First-principles data

crystal & space group & system & method & remark & result & observed \\
\hline
intermetallic Co$_{2}$Ir$_{2}$NiCu$_{3}$ & P1 & +1.6% biaxial strain in the (001) plane & GGA-PBE & - & net magnetization 0.56 μ_B/atom & - \\
copper gallium oxide CuGaO$_{2}$ & R3m & at 6 GPa & SevenNet-l3i5 (machine-learned potential) & - & average volume per atom 11.8 Å³ per atom & CuGaO2 (R-3m) at ambient pressure: volume = 11.32 Å³/atom (diffraction) \\
intermetallic InBi & P4/nmm & +2.4% uniaxial strain along [001], other dimensions held & PBE+D3(BJ) & - & frequency of the lowest Γ-point optical mode (negative values denote imaginary frequencies) 49.25 cm^-1 & - \\
gallium aluminum arsenide Ga$_{2}$AlAs$_{3}$ & Imm2 & - & GGA-PBE & - & electron band mass 0.04 mₑ & - \\
GeZr2O6 & C222 & - & HSE & - & calculated minimum direct energy gap 6.195 eV & - \\
HfAuTeSe & R3m & at 8 GPa & PW91 & - & calculated energy gap 0.00 eV & - \\
ordered CdS$_{0.5}$Se$_{0.5}$ & Amm2 & - & rev-vdW-DF2 & doubtful & density of states within about 0.2 eV of the Fermi energy 0.062 states/eV per atom & - \\
ordered Ta$_{0.5}$Nb$_{0.5}$Ru & P4mm & at 8 GPa & r²SCAN & doubtful: the average over energy may be far from the value at the Fermi level itself, and can even change the other way & density of states within about 0.4 eV of the Fermi energy 0.771 states/eV per atom & - \\
intermetallic NiCuAl$_{2}$ & P4/mmm & +3% uniaxial strain along [001] & GGA-PBEsol & - & ⟨ε$_{⊥}$⟩ -1.145 % & - \\
ordered Sc$_{0.5}$In$_{0.5}$N & Pmmn & - & GGA-PBE & doubtful & hole eff. mass (directional harmonic avg.) 0.598 mₑ & - \\
ordered Ga$_{0.5}$Al$_{0.5}$Bi & P3m1 & - & DFT-LDA & - & average volume per atom 30.8 Å³ per atom & - \\
niobium tungsten selenide Nb$_{3}$WSe$_{8}$ & Imm2 & - & GFN1-xTB (tight binding) & doubtful: this method may have relaxed the cell to another structure than the given one & frequency of the lowest Γ-point optical mode (negative values denote imaginary frequencies) -48.49 cm^-1 & - \\
cobalt platinum silicide Co$_{3}$PtSi$_{4}$ & R3 & - & GFN1-xTB (tight binding) & - & average volume per atom 12.6 Å³ per atom & - \\
Ti3HfCP3 & R3m & - & PET-MAD-S 1.6 (machine-learned potential) & - & heat of formation -1.13 eV per atom & - \\
Hf$_{3}$ZrCN$_{3}$ & R3m & - & GGA-PBEsol & doubtful: it includes the strain energy of another functional's geometry & heat of formation -1.73 eV per atom & - \\
Ga4P & P-43m & - & DFT-LDA & - & average volume per atom 19.4 Å³ per atom & - \\